Computed values

When SrSnTi2O6 (space group P4/mmm, no. 123) (4 GPa) is calculated with PBEsol, the atomic volume is 11.6 Å³ per atom. As measured, unstrained Na2CO3 (C2/m) has a volume of 11.52 Å³/atom (diffraction). We ran PET-OMat-S+D3(BJ) (machine-learned potential) on Na2CO3 (space group C2/m) (-1.5% biaxial strain in the (001) plane) and found that its atomic volume is 11.2 Å³ per atom. We ran PBEsol on Hg2PCl (space group P3m1) and found that its atomic volume is 28.0 Å³ per atom. We ran EAM (force field) on Co2Pd (space group I4/mmm, no. 139) and found that its atomic volume is 12.6 Å³ per atom. We ran LDA on InGaPAs (space group Pmm2, no. 25) (+2.4% [010] uniaxial strain) and found that its atomic volume is 23.7 Å³ per atom. When Ca2LaNbO6 (space group P4/mmm, no. 123) is calculated with MACE-MPA-0 (machine-learned potential), the atomic volume is 16.2 Å³ per atom. When NbWMo2S8 (space group Cm, no. 8) is calculated with GFN1-xTB (tight binding), the atomic volume is 17.1 Å³ per atom. When unstrained PbZrO3 (Pbam) is measured, the volume is 14.27 Å³/atom (100 K, diffraction). We ran PBEsol on PbZrO3 (space group Pnma, no. 62) (+3% [010] uniaxial strain) and found that its atomic volume is 14.1 Å³ per atom. When LiMg2Hg (space group Fm-3m, no. 225) is calculated with MACE-MPA-0 (machine-learned potential), the atomic volume is 19.4 Å³ per atom. When LaYNb2O8 (space group P2, no. 3) ((100) plane strained biaxially by +1.5%) is calculated with PET-OMat-S (machine-learned potential), the atomic volume is 13.6 Å³ per atom. We ran MACE-MPA-0 (machine-learned potential) on MoIrSe2Te2 (space group P2/m) and found that its atomic volume is 22.1 Å³ per atom. We ran PBEsol on In2GaAlSe6 (space group R3, no. 146) (+2.25% [0001] uniaxial strain) and found that its atomic volume is 23.3 Å³ per atom. When Si3Ge2Sn (space group P3m1, no. 156) (-2% [1-100] uniaxial strain) is calculated with PBE, the atomic volume is 23.6 Å³ per atom. We ran LDA on MnFeCo6 (space group P4/mmm) (remark: doubtful) and found that its atomic volume is 9.8 Å³ per atom. In the lab, unstrained BaCuB2O5 (C2) shows a volume of 13.04 Å³/atom (diffraction). We ran PBE on BaCuB2O5 (space group C2) (+1.5% biaxial strain in the (001) plane) and found that its atomic volume is 13.8 Å³ per atom. We ran PBE on TiSnO4 (space group P2_1, no. 4) and found that its atomic volume is 24.0 Å³ per atom.